First-principles data

* K2NaNbSe4 in I-42m, no. 121: r²SCAN E_f -1.26 eV per atom
* CGeV2 in R3m, no. 160: SevenNet-l3i5 (machine-learned potential) E_f -0.49 eV per atom
* barium iridate in P63mc, no. 186: BEEF-vdW E_f -1.68 eV per atom
* Bi4CsRb3Sn4 in Cm, no. 8: r²SCAN E_f -0.36 eV per atom
* Fr2ScInCl6 in Fm-3m: PET-MAD-S 1.6 (machine-learned potential) E_f -2.15 eV per atom
* Pt3Cu4 in C2/m: GGA-PBEsol E_f -0.10 eV per atom
* Ta2W in Cmcm, no. 63: PET-OMat-S (machine-learned potential) E_f -0.07 eV per atom
* Al12NbTaTi2 in P4/mmm, no. 123: r²SCAN+SOC (remark: doubtful: it includes the strain energy of another functional's geometry) E_f -0.43 eV per atom
* BaMg2Ti2O7 in Cmm2: optPBE-vdW (remark: doubtful: it includes the strain energy of another functional's geometry) E_f -3.16 eV per atom
* CrZn8 in I4/mmm, no. 139: SevenNet-0 (machine-learned potential) E_f 0.01 eV per atom
* Al4HfTi2 in I4/mmm, no. 139: r²SCAN E_f -0.44 eV per atom
* HfZrSn2Se8, sheet: LDA (remark: doubtful: it includes the strain energy of another functional's geometry) E_f -0.71 eV per atom
* double perovskite Ba2MgMoO6: GGA-PBEsol E_f -2.79 eV per atom
* Nb5Ni9Ti in Cm, no. 8: HSE E_f -0.08 eV per atom
* Cu2GeSe2Te in Imm2, no. 44: MACE-MPA-0 (machine-learned potential) E_f -0.21 eV per atom
* La4Se3Sn in I4/mmm, no. 139: r²SCAN+SOC (remark: doubtful: it includes the strain energy of another functional's geometry) E_f -1.95 eV per atom
* Rh2CoAl in Fm-3m: SevenNet-l3i5 (machine-learned potential) E_f -0.49 eV per atom
* CHf3N2Zr in R3m, no. 160: r²SCAN E_f -1.41 eV per atom
* AlAuScZn in F-43m, no. 216: r²SCAN+D3(BJ)-ATM+SOC E_f -0.60 eV per atom
* AuCaZn2 in Cmcm, no. 63: HSE (remark: doubtful: it includes the strain energy of another functional's geometry) E_f -0.43 eV per atom
* Ag2Br2Cl3Cs3 in I4/mmm, no. 139: BEEF-vdW (remark: doubtful: it includes the strain energy of another functional's geometry) E_f -1.48 eV per atom
* Hf2ZrFe6Al3 in Immm: optB88-vdW (remark: doubtful: it includes the strain energy of another functional's geometry) E_f -0.41 eV per atom
* CdHg4S5 in I-4, no. 82: BEEF-vdW E_f -0.18 eV per atom
* CrFeIr6 in Pmma: BEEF-vdW (remark: not the ground state; doubtful: it includes the strain energy of another functional's geometry) E_f -0.12 eV per atom
* NiPtW in I4mm, no. 107: MACE-MPA-0 (machine-learned potential) E_f -0.15 eV per atom
* O6ThTiZr in Cm, no. 8: SevenNet-0 (machine-learned potential) E_f -3.43 eV per atom
* BCCuY in P4/nmm, no. 129: GGA-PBEsol E_f -0.39 eV per atom
* Mg2Ge2PSb2As in C2: GGA-PBEsol E_f -0.12 eV per atom
* Pt2S3Se3Ta in Cm, no. 8: r²SCAN+D3(BJ) E_f -0.62 eV per atom
* As3Nb2 in C2/m, no. 12: HSE (remark: doubtful: it includes the strain energy of another functional's geometry) E_f -0.55 eV per atom
* dibarium silicide in Pnma, no. 62: GGA-PBEsol E_f -0.37 eV per atom; vs experimental value: formation enthalpy = -107 kJ/mol (powder, Knudsen effusion vapour pressures)
* AsPd3Se in C2/m, no. 12: GGA-PBEsol E_f -0.27 eV per atom